Simulation summary

formula; symmetry; case; experimental value; theory; remark; result
perovskite rubidium copper trifluoride; I4/mcm, tetragonal; temperature: 300 K; -; DFT-r2SCAN; -; "lattice contribution to the thermal conductivity 2.3 W m-1 K-1; isotopically pure κph 2.3 W m-1 K-1; κL at 100 nm grain size 2.0 W m-1 K-1; lattice thermal diffusivity 0.89 mm²/s; isochoric heat capacity Cv 2.61 MJ/(m³ K); heat-capacity-weighted mean anharmonic linewidth relative to frequency (%) 4.0"
orthorhombic barium carbonate; Pmmn, orthorhombic; temperature: 300 K; BaCO3 (Pnma): thermal conductivity 2.3 W/(m K) (polycrystal, 99% dense, 308 K, steady state); DFT-r2SCAN; -; "lattice contribution to the thermal conductivity 1.4 W m-1 K-1; isotopically pure κph 1.4 W m-1 K-1; κL at 100 nm grain size 1.3 W m-1 K-1; lattice thermal diffusivity 0.69 mm²/s; isochoric heat capacity Cv 2.06 MJ/(m³ K); heat-capacity-weighted mean anharmonic linewidth relative to frequency (%) 7.8"
tetragonal SrMnAsF; P4/nmm, tetragonal; temperature: 300 K; -; DFT-r2SCAN; -; "lattice contribution to the thermal conductivity 6.8 W m-1 K-1; isotopically pure κph 6.8 W m-1 K-1; κL at 100 nm grain size 4.5 W m-1 K-1; lattice thermal diffusivity 3.4 mm²/s; isochoric heat capacity Cv 2.00 MJ/(m³ K); heat-capacity-weighted mean anharmonic linewidth relative to frequency (%) 1.2"
δ-Pd2Al3; -; temperature: 600 K; -; DFT-r2SCAN; "metallic, and in good metals electrons carry most of the heat; the lattice part leaves out scattering by electrons, so may be too high"; "lattice contribution to the thermal conductivity 4.3 W m-1 K-1; isotopically pure κph 4.3 W m-1 K-1; κL at 100 nm grain size 2.8 W m-1 K-1; lattice thermal diffusivity 1.7 mm²/s; isochoric heat capacity Cv 2.54 MJ/(m³ K); heat-capacity-weighted mean anharmonic linewidth relative to frequency (%) 3.1"
monoclinic magnesium indium fluoride (MgInF5); C2/c, monoclinic; temperature: 300 K; -; DFT-r2SCAN; -; "lattice contribution to the thermal conductivity 3.1 W m-1 K-1; isotopically pure κph 3.1 W m-1 K-1; κL at 100 nm grain size 2.6 W m-1 K-1; lattice thermal diffusivity 1.2 mm²/s; isochoric heat capacity Cv 2.64 MJ/(m³ K); heat-capacity-weighted mean anharmonic linewidth relative to frequency (%) 4.7"
KNiAsO4; R-3; at 600 K; -; r2SCAN+U; -; "lattice contribution to the thermal conductivity 2.4 W m-1 K-1; isotopically pure κph 2.4 W m-1 K-1; κL at 100 nm grain size 1.9 W m-1 K-1; lattice thermal diffusivity 0.94 mm²/s; isochoric heat capacity Cv 2.59 MJ/(m³ K); heat-capacity-weighted mean anharmonic linewidth relative to frequency (%) 4.4"
CdSiSb2; I-42d; at 300 K; -; r2SCAN+rVV10; -; "κL,a 6.2 W m-1 K-1; phonon thermal conductivity along b 6.2 W m-1 K-1; phonon thermal conductivity parallel to c 5.5 W m-1 K-1"
monoclinic NaSmCoWO6; P21, monoclinic; temperature: 300 K; -; r2SCAN+U; -; "lattice contribution to the thermal conductivity 3.7 W m-1 K-1; isotopically pure κph 3.7 W m-1 K-1; κL at 100 nm grain size 2.5 W m-1 K-1; lattice thermal diffusivity 1.3 mm²/s; isochoric heat capacity Cv 2.78 MJ/(m³ K); heat-capacity-weighted mean anharmonic linewidth relative to frequency (%) 2.7"
monoclinic SrLaMgRuO6; Pc, monoclinic; temperature: 300 K; -; DFT-r2SCAN; -; "κL,a 3.7 W m-1 K-1; phonon thermal conductivity along b 3.2 W m-1 K-1; phonon thermal conductivity parallel to c 3.8 W m-1 K-1"
monoclinic ordered RuSb0.5As1.5; Pm, monoclinic; temperature: 600 K; -; DFT-r2SCAN; -; "lattice contribution to the thermal conductivity 10 W m-1 K-1; isotopically pure κph 11 W m-1 K-1; κL at 100 nm grain size 7.5 W m-1 K-1; lattice thermal diffusivity 4.6 mm²/s; isochoric heat capacity Cv 2.25 MJ/(m³ K); heat-capacity-weighted mean anharmonic linewidth relative to frequency (%) 0.73"
triclinic BaCuP2O7; P-1, triclinic; temperature: 600 K; -; DFT-r2SCAN; -; "lattice contribution to the thermal conductivity 1.3 W m-1 K-1; isotopically pure κph 1.3 W m-1 K-1; κL at 100 nm grain size 1.2 W m-1 K-1; lattice thermal diffusivity 0.45 mm²/s; isochoric heat capacity Cv 2.78 MJ/(m³ K); heat-capacity-weighted mean anharmonic linewidth relative to frequency (%) 5.2"
triclinic SrBiO(AsO4); P-1, triclinic; temperature: 600 K; -; DFT-r2SCAN; -; "lattice contribution to the thermal conductivity 1.6 W m-1 K-1; isotopically pure κph 1.6 W m-1 K-1; κL at 100 nm grain size 1.4 W m-1 K-1; lattice thermal diffusivity 0.67 mm²/s; isochoric heat capacity Cv 2.43 MJ/(m³ K); heat-capacity-weighted mean anharmonic linewidth relative to frequency (%) 6.2"